r²SCAN gives NiSbV6 in Pm-3 an average volume per atom of 13.8 Å³/atom.

r2SCAN+U gives F6MnSi in P2_1/c (remark: the magnetic order is undecided) a magnetic moment per atom of 0.00 μB per atom.

r2SCAN+D4 predicts that C5H10N2Cl2 in Pbcn has a calculated density of 1.37 g cm⁻³ and an E_compound − E_competing phases of 278 meV per atom.

PBEsol+U+V (U and V by linear response) gives CrMnO4 in Cmmm (element: Cr) a PBEsol+U+V max. site moment of 2.81 Bohr magnetons.

r²SCAN predicts that Ca2Ge2Si in I4_1/amd has a magnetic moment per atom of 0.00 μB per atom.

HSE06 predicts that N2SeZr2 in P6_3/mmc has a computed min. direct gap of 2.51 eV.

r2SCAN+rVV10 gives Ag2O2Pb in C2/c a computed energy band gap of 1.42 eV.

r²SCAN gives LiAlSi3O8 in P-4 an average volume per atom of 12.6 Å³/atom.

r²SCAN gives Ca3Pa2Si10 in R-3m (remark: the magnetic order is undecided) a magnetic moment per atom of 0.07 μB per atom.

PBE gives Ni2OsTa2 in P4/mmm a calculated density of 15.43 g cm⁻³, an E_compound − E_competing phases of 26 meV per atom, an atomization energy per atom of 7.15 eV atom⁻¹ and a Fermi-level density of states of 0.61 per eV per atom.

r²SCAN gives Cs2F6IrK in Fm-3m a calculated density of 5.39 g cm⁻³, an E_compound − E_competing phases of -31 meV per atom and an atomization energy per atom of 4.02 eV atom⁻¹.

HSE06 predicts that F6KPa in P-31c has a computed min. direct gap of 6.86 eV.

r²SCAN predicts that CaPt3Be2 in P6/mmm has a magnetic moment per atom of 0.00 μB per atom.

PBE predicts that GaHfTe in P4/nmm has an average volume per atom of 21.7 Å³/atom.

r2SCAN+rVV10 gives I6KNb in R-3 a magnetic moment per atom of 0.00 μB per atom.

r²SCAN gives As2CaFe4 in P4_2/mnm a magnetic moment per atom of 1.59 μB per atom.

PBE gives B2Ni in Pmmn a calculated density of 5.55 g cm⁻³, an E_compound − E_competing phases of 186 meV per atom, an atomization energy per atom of 5.73 eV atom⁻¹ and a Fermi-level density of states of 0.35 per eV per atom.

r²SCAN gives Ni3Ta in P2_1/m an enthalpy of formation of -0.34 eV atom⁻¹.

r²SCAN gives Ge4Rh3Sc4 in C2/m an average volume per atom of 17.0 Å³/atom.

r²SCAN gives ZrMoB2 in Pmc21 an enthalpy of formation of -0.71 eV atom⁻¹.

r2SCAN+U+rVV10 gives AgBr6MnSb in P312 an enthalpy of formation of -0.79 eV atom⁻¹.

HSE06 predicts that M-O4TaY in C2/c (remark: without LO-TO splitting) has a top zone-centre optical mode of 831 cm⁻¹. When it is measured, the highest zone-centre phonon is 825 cm⁻¹ (powder, Raman at room temperature).

AFQMC on cohesion (against r2SCAN) gives Ca2NF in R-3m an auxiliary-field quantum Monte Carlo correction to the cohesive energy of -0.22 eV atom⁻¹.

r²SCAN gives LiAlO2 in P3121 an enthalpy of formation of -2.85 eV atom⁻¹. As measured, LiAlO2 (phase not stated) has a formation enthalpy of -1190 kJ/mol (298 K).